Simulation summary

* BeCd4Se3Te2 (space group Imm2): GGA-PBEsol shear sound speed (polycrystalline) 1.753 km/s, θD from elastic constants 193.4 K
* orthorhombic WFe (space group Cmmm, #65): optB88-vdW electronic density of states near the Fermi level (within about 0.2 eV) 1.153 states/eV per atom
* SiGeS4 (space group I41/a): HSE06+D3(BJ) calculated Eg (direct) 2.595 eV
* tetragonal CoPt₂Ni₂ (space group I4mm, #107): GGA-PBEsol electronic density of states near the Fermi level (within about 0.2 eV) 1.341 states/eV per atom, spin polarization near EF -60.10 %, Hill-averaged shear modulus GH 107.2 GPa, polycrystalline Young's modulus (Hill) 281.3 GPa, elastic stiffness constant C11 432.3 GPa, elastic stiffness constant C12 135.9 GPa
* orthorhombic Ti₃Ag₅ (space group Amm2, #38): HSE06 hybrid DFT calculated energy gap 0.00 eV
* cubic TiMo₂Mn (space group F-43m, #216): HSE06 hybrid DFT elastic stiffness constant C44 53.69 GPa, Hill-averaged Poisson ratio 0.347, aggregate compressional wave velocity VP 6.319 km/s, shear sound speed (polycrystalline) 3.061 km/s, θD from elastic constants 423.5 K
* hexagonal PdNiAs (space group P-62m, #189): r2SCAN meta-GGA frequency of the lowest Γ-point optical mode (negative values denote imaginary frequencies) 77.69 cm-1
* tetragonal HfCu₂Zn (space group P4/mmm, #123): r2SCAN meta-GGA (remark: doubtful: the k-mesh, or the interpolation on it, may be too coarse) unit-cell edge length a 4.085 angstrom, c-axis lattice parameter 3.589 angstrom
* tetragonal FeCu₂In₄ (space group I4/mmm, #139): GGA-PBEsol (remark: not the ground state) frequency of the lowest Γ-point optical mode (negative values denote imaginary frequencies) 49.50 cm-1
* tetragonal AuGaTe₂ (space group I-42d, #122): r2SCAN meta-GGA volume per atom 30.1 Å³ per atom
* chalcopyrite ZnSnP2 (space group I-42d), +1.6% uniaxial strain along [001]: PET-OMat-S (machine-learned potential) (remark: without LO-TO splitting) highest Γ-point phonon frequency 339 cm-1
* rhombohedral Al₂B₄N₅P (space group R3, #146): DFT-LDA enthalpy of formation -1.06 eV per atom
* rhombohedral ZnInAsSe (space group R3m, #160): r²SCAN+D4 CBM effective mass 0.06 m₀
* 2H-tantalum disulphide (space group P6₃/mmc, #194), (0001) plane strained biaxially by +3%, remaining dimensions unchanged: rVV10 (remark: without LO-TO splitting) highest Γ-point phonon frequency 375 cm-1 [experiment: unstrained TaS2 (2H, P63/mmc): highest zone-centre phonon 400 cm⁻¹ (Raman spectroscopy)]
* tetragonal LaAuGa₆ (space group P4/mmm, #123), -1% biaxial strain parallel to (100): GGA-PBEsol volume per atom 19.1 Å³ per atom
* monoclinic In₃Pt₂ (space group C2/m, #12): GGA-PBEsol b lattice parameter 4.551 angstrom, c-axis lattice parameter 5.530 angstrom, calculated density 12.31 g/cm^3, ⟨dNN⟩ 2.721 angstrom, mean In–neighbor distance (4 nearest neighbors) 2.788 angstrom
* monoclinic Zn₂GeSeS₃ (space group Cm, #8): PBEsol+D3 enthalpy of formation -0.58 eV per atom
* CaBi (space group P63/mmc), +1.6% biaxial strain in the (0001) plane: r2SCAN meta-GGA ε⊥ (normal to the (0001) plane) -0.404 %
* CdMg3S3Se (space group Pmm2): PBEsol+D3(BJ)-ATM ε(0) 7.3
* rhombohedral Cs₂AuBr (space group R-3m, #166): GGA-PBEsol volume per atom 45.8 Å³ per atom
* monoclinic TiNb₃S₈ (space group C2/m, #12): vdW-DF3-opt2 enthalpy of formation -1.28 eV per atom
* rhombohedral Cs₃NbSe₃Te (space group R3m, #160): DFT-LDA enthalpy of formation -1.05 eV per atom
* monoclinic BaGeS₂ (space group Pm, #6): optB88-vdW CBM effective mass 0.94 m₀
* tetragonal lithium gallium disulfide (space group I-42d, #122): TASK CBM effective mass 0.64 m₀